Cd4ZnTe5 (space group Imm2); HSE06@PBE; computed bandgap energy 1.36 eV; vs experiment: Cd0.8Zn0.2Te (alloy, F-43m): optical gap = 1.57 eV (300 K, transmission cut-on energy, optical transmission)
NiCu3 (space group Pmmm); PBEsol (remark: doubtful); mean density of states in a window of roughly ±0.2 eV centred on EF 0.506 states/eV per atom
B2 MgAu, (110) surface plane, 4.6 Å thick layer; EAM (force field); surface energy σ 0.41 J/m^2
alpha-PtO2 (space group P-3m1), sheet, 4 layers; SevenNet-l3i5+D3(BJ) (machine-learned potential); energy of cleavage 0.71 J/m^2
Rh-Cu-Al compound RhCuAl2 (space group P4/mmm); PBEsol; a 2.971 Å; lattice parameter c 5.958 Å; mass per unit volume 6.957 g/cm^3; mean nearest-neighbour distance 2.574 Å; shortest interatomic distance 2.573 Å
alpha-LiAlO2; r²SCAN+D3(BJ)-ATM; mean atomic volume 7.9 Å3/atom; vs experiment: LiAlO2 (P41212): volume = 10.43 Å³/atom (345 K, diffraction)
Na2Mg2SbAs (space group Pmma), Te substituting for Sb, 1 in 4; RPBE (remark: doubtful: the moment doesn't fit the electron count, so bands are partly filled on this k-mesh); M_tot per cell 0.555 μB; maximum local spin moment 0.011 μB
Li6SbBi (space group R-3m), Mg substituting for Li (next to 1 Bi, 10 Li and 3 Sb), under -0.5% of biaxial strain in the (0001) plane ({111} on the underlying cubic axes), 1 in 24; HSE06 (remark: doubtful); M_tot per cell 0.250 μB; maximum local spin moment 0.013 μB
lime (CaO); MACE-MPA-0+D3(BJ) (machine-learned potential); E_f -3.25 eV/atom; vs experiment: formation enthalpy = -634.9 kJ/mol (cubic, 298 K)
ordered Hf0.75Zr0.25O2 (space group Pmm2), Bi_{Hf} center (site 1 of 2), 1 out of 6; revPBE; M_tot per cell 0.999 μB; maximum local spin moment 0.169 μB
Cu8O2SeS (space group F-43m); r²SCAN+D4; directionally averaged hole effective mass (harmonic mean) 0.461 m_e; highest Γ-point phonon frequency of the simulation cell 644.0 cm-1
HfTaSe3Te (space group Pm), neutral Vac_{Hf} center (next to 3 Se and 3 Te), 24-atom supercell; PBE+D3(BJ); mean density of states in a window of roughly ±0.4 eV centred on EF 0.391 states/eV per atom
cadmium mercury sulfide Cd5HgS6 (space group Cm); LDA; computed minimum vertical band gap 0.701 eV
calcium cadmium tin oxide CaCdSn2O6 (space group R3); PBE; mass per unit volume 5.863 g/cm^3; mean nearest-neighbour distance 2.123 Å; a 5.555 Å; lattice parameter c 15.45 Å; average bond length from Ca to its 6 closest atoms 2.386 Å; average bond length from Cd to its 6 closest atoms 2.403 Å
LaTiGe2 (space group Cmcm), (001) surface, 6.2 Å film; PBE (remark: doubtful: it includes the strain energy of another functional's geometry); surface energy σ 1.25 J/m^2
Co, (0001) surface slab, approximately 10 Å thick; PBE; a 2.488 Å; mean nearest-neighbour distance 2.446 Å; thickness excluding van der Waals radii 8.030 Å
ordered TiSnS3.5Se0.5 (space group Cm), isolated sheet, thickness of 2 layers; LDA; electron work function 6.37 eV
HfSiO4 (space group F-43m), (110) surface plane, 5.8 Å thick layer; PBE; mean nearest-neighbour distance 1.693 Å; extent of the slab's atomic coordinates along the surface normal 2.418 Å; shortest interatomic distance 1.620 Å
SnSiO4 (space group Cmmm), (010) surface, 12.9 Å film; LDA; ionization potential (IP) 7.59 eV
SnGe2SeTe2 (space group P3m1), (11-20) surface plane, 4.2 Å thick layer; PBE; computed minimum vertical band gap 0.977 eV
LuTlAsCl (space group R3m); PBEsol+D3(BJ); computed bandgap energy 1.70 eV
TiNi2Al (space group Fm-3m), (110) surface, 6.3 Å film; LDA (remark: doubtful: it includes the strain energy of another functional's geometry); surface energy σ 2.13 J/m^2
Fe-Co-Ni-Al compound FeCoNiAl (space group P4mm), (110) surface plane, 6.1 Å thick layer; PBEsol; surface energy σ 2.01 J/m^2
ordered Zr0.5Ti0.5N (space group R-3m), (10-10) surface plane, 4.5 Å thick layer; PBEsol; mean density of states in a window of roughly ±0.2 eV centred on EF 0.471 states/eV per atom